DFT results

We ran HSE06@PBE on AgNaBr2 (space group R-3m) and found that its theoretical smallest direct gap is 3.584 eV.
When Ga2AlN3 (space group Cm) is calculated with HSE06@PBE, the theoretical smallest direct gap is 3.706 eV. In experiments on Ga2AlN3 (alloy, P63mc), the band gap is 4.09 eV (film, photoluminescence peak).
When SrCaPt3O8 (space group R3m) (uniaxially strained by -1.6% along [11-20]) is calculated with HSE06@PBE, the theoretical smallest direct gap is 2.676 eV.
When InGa3Se4 (space group P3m1) is calculated with HSE06, the theoretical smallest direct gap is 1.440 eV.
When t-hafnium dioxide (-2% biaxial strain parallel to (110)) is calculated with GW (G0W0@PBE), the theoretical smallest direct gap is 6.286 eV. In the lab, unstrained HfO2 (monoclinic, P21/c) shows a smallest direct gap of 5.61 eV (powder, 300 K, diffuse reflectance).
We ran HSEsol on SbGaAl2N4 (space group Pm) and found that its theoretical smallest direct gap is 1.945 eV.
We ran HSE06@PBE on Li2TaNbO6 (space group Fm-3m) (under 10 GPa) and found that its theoretical smallest direct gap is 3.934 eV.
When SnSiO4 (space group C2) is calculated with HSE06@PBE, the theoretical smallest direct gap is 4.840 eV.
When defect chalcopyrite zinc gallium selenide is calculated with PW91, the theoretical smallest direct gap is 1.389 eV. Experiment gives it a band gap of 2.2 eV (defect chalcopyrite, 298 K, approximate).
We ran PBEsol on antiperovskite silver sulfide iodide (space group Pm-3m) and found that its theoretical smallest direct gap is 1.000 eV. As measured, Ag3SI (α, Im-3m) has an optical gap of 1.47 eV (298 K, quenched, photoacoustic spectroscopy).
When wurtzite MgS (space group P63mc) is calculated with LAK, the theoretical smallest direct gap is 4.588 eV.
When SrTeO3 (strontium tellurite) (space group P2_1/m) is calculated with r2SCAN, the theoretical smallest direct gap is 2.006 eV.